Simulation summary

Cu2Sb-type MnAlGe (space group P4/nmm, #129), +2% biaxial strain in the (110) plane | rev-vdW-DF2 | total magnetic moment per atom: 0.6 Bohr magnetons per atom; vs measured: unstrained MnAlGe (Cu2Sb type, P4/nmm): saturation moment per atom 0.567 μB
Nb-Fe compound Nb₅Fe (space group P4/mmm, #123), +0.8% biaxial strain in the (001) plane | PBEsol+SOC | total magnetic moment per atom: 0.1 Bohr magnetons per atom
Co5Al4Si (space group P4/mmm) | PBEsol+SOC | total magnetic moment per atom: 0.1 Bohr magnetons per atom
iron rhodium cobalt silicide FeRhCoSi (space group F4̄3m, #216), -1% uniaxial strain along [001] | DFT (PBEsol) | total magnetic moment per atom: 1.2 Bohr magnetons per atom
Ni3Cu (space group R-3m) | DFT-LDA | total magnetic moment per atom: 0.4 Bohr magnetons per atom
Gd2Ru3Pt (space group R-3m) | r2SCAN meta-GGA (remark: doubtful) | total magnetic moment per atom: 2.2 Bohr magnetons per atom
V-Fe compound VFe₃ (space group I4/mmm, #139) | r2SCAN meta-GGA (remark: doubtful) | total magnetic moment per atom: 1.5 Bohr magnetons per atom
VRuO4 (space group Cmmm), on the lattice of TaRuO4 | r2SCAN meta-GGA | total magnetic moment per atom: 0.5 Bohr magnetons per atom
Fe-Ru-Al compound FeRu₂Al (space group R3̄m, #166) | r2SCAN meta-GGA | total magnetic moment per atom: 0.0 Bohr magnetons per atom
scandium manganese gold carbide Sc₂MnAuC (space group P4/mmm, #123), at 2 GPa | r2SCAN meta-GGA (remark: not the ground state) | total magnetic moment per atom: 0.6 Bohr magnetons per atom
lanthanum yttrium molybdenum oxide La₅YMo₂O₁₂ (space group P1, #1) | r2SCAN meta-GGA (remark: not the ground state) | total magnetic moment per atom: 0.3 Bohr magnetons per atom
ordered NiAl₀.₅Ga₀.₅ (space group P4/mmm, #123), on the lattice of Pd2AlGa | DFT (PBEsol) | total magnetic moment per atom: 0.0 Bohr magnetons per atom
iron cobalt silicide Fe₂CoSi (space group F4̄3m, #216), on the lattice of Fe2CoGe | revTPSS | total magnetic moment per atom: 1.2 Bohr magnetons per atom; vs measured: unstrained Fe2CoSi (F-43m): saturation moment per atom 1.22 μB (polycrystal, 5 K, SQUID magnetometry at 5 T)
D019 Mn₃Ge, +1.2% biaxial strain in the (11-20) plane | r2SCAN+rVV10 | total magnetic moment per atom: 2.7 Bohr magnetons per atom; vs measured: unstrained Mn3Ge (D0_22, I4/mmm): saturation moment per atom 0.23 μB (298 K, composition Mn3.4Ge)
iron lead antimonide Fe₃PbSb₂ (space group P6̄m2, #187) | DFT-LDA | total magnetic moment per atom: 1.2 Bohr magnetons per atom
rubidium vanadium bromide RbVBr₃ (space group P6₃/mmc, #194) | DFT-LDA (remark: not the ground state) | total magnetic moment per atom: 0.6 Bohr magnetons per atom
Fe-Ga-Pb compound FeGaPb (space group F4̄3m, #216) | r2SCAN meta-GGA (remark: not the ground state) | total magnetic moment per atom: 0.8 Bohr magnetons per atom
InFeB₂O₆ (space group R3̄, #148) | DFT (PBEsol) (remark: not the ground state) | total magnetic moment per atom: 0.5 Bohr magnetons per atom
LaTiBN (space group P4/nmm, #129) | DFT (PBEsol) | total magnetic moment per atom: 0.2 Bohr magnetons per atom
Fe-Ni-Ga compound Fe₅NiGa₂ (space group I4/mmm, #139), -3% biaxial strain in the (100) plane | r2SCAN meta-GGA | total magnetic moment per atom: 1.6 Bohr magnetons per atom
Ca2VO3 (space group Immm), +1.6% uniaxial strain along [010] | vdW-DF-cx | total magnetic moment per atom: 0.0 Bohr magnetons per atom
CaMnSi₂O₆ (space group R3̄, #148), -2% uniaxial strain along [11-20] | DFT (PBEsol) | total magnetic moment per atom: 0.5 Bohr magnetons per atom
manganese iron germanide Mn₂FeGe (space group P4/mmm, #123) | PBEsol+SOC | total magnetic moment per atom: 1.4 Bohr magnetons per atom
B19 TiAu martensite, +1.5% biaxial strain in the (001) plane, other dimensions held | r2SCAN+SOC | total magnetic moment per atom: 0.6 Bohr magnetons per atom
manganese cobalt germanide Mn₂CoGe (space group F4̄3m, #216), -1.5% uniaxial strain along [001] | PBEsol+SOC (remark: doubtful) | total magnetic moment per atom: 0.7 Bohr magnetons per atom; vs measured: unstrained Mn2CoGe (F-43m): saturation moment per atom 0.7475 μB (polycrystal, 5 K, SQUID)
CoNiTe2O2 (space group P4mm), -1.2% biaxial strain in the (001) plane | DFT (PBEsol) | total magnetic moment per atom: 0.1 Bohr magnetons per atom
titanium vanadium molybdenum selenide TiV₂MoSe₆ (space group R3, #146) | r2SCAN meta-GGA (remark: doubtful) | total magnetic moment per atom: 0.2 Bohr magnetons per atom
copper vanadium oxide CuV₂O₆ (space group P1̄, #2), +0.5% uniaxial strain along [001] | r2SCAN meta-GGA | total magnetic moment per atom: 0.1 Bohr magnetons per atom
iron gallium silicide Fe₃GaSi₂ (space group P6/mmm, #191), +1.6% biaxial strain in the (0001) plane | HSE03 | total magnetic moment per atom: 0.0 Bohr magnetons per atom
Fe-Ir compound Fe₃Ir (space group Pm3̄n, #223) | r2SCAN meta-GGA | total magnetic moment per atom: 2.3 Bohr magnetons per atom
Mn-Rh-Al compound MnRh₂Al₃ (space group P4/mmm, #123), +2% biaxial strain in the (110) plane | r2SCAN meta-GGA | total magnetic moment per atom: 0.5 Bohr magnetons per atom
InCrO2 (space group R-3m), +1.5% biaxial strain in the (11-20) plane | optB88-vdW | total magnetic moment per atom: 0.7 Bohr magnetons per atom